First-principles data

Rh5Cu [P-3m1] / PBEsol / mean atomic volume 13.2 Å³/atom
β-vanadium pentoxide, uniaxial [010] strain of +3% / r2SCAN+D3(BJ) / mean atomic volume 11.2 Å³/atom [experiment: unstrained V2O5 (Pmmn): volume = 12.80 Å³/atom (292 K, diffraction)]
In3Au2Ni [P3m1, No. 156] / PBEsol / mean atomic volume 20.2 Å³/atom
SnTi3 [Cmcm, No. 63] / PBEsol / mean atomic volume 17.3 Å³/atom
HgAgRbTe2 [I-4m2, No. 119] / r2SCAN / mean atomic volume 32.8 Å³/atom
sodium hexachloropalladate(IV) [R-3, No. 148] / rev-vdW-DF2 / mean atomic volume 23.3 Å³/atom
C6H10Se6 [C2], at 6 GPa / rVV10 / mean atomic volume 11.6 Å³/atom
Ru2BaSiP [I4mm, No. 107], uniaxial [001] strain of -2% / PBEsol / mean atomic volume 19.0 Å³/atom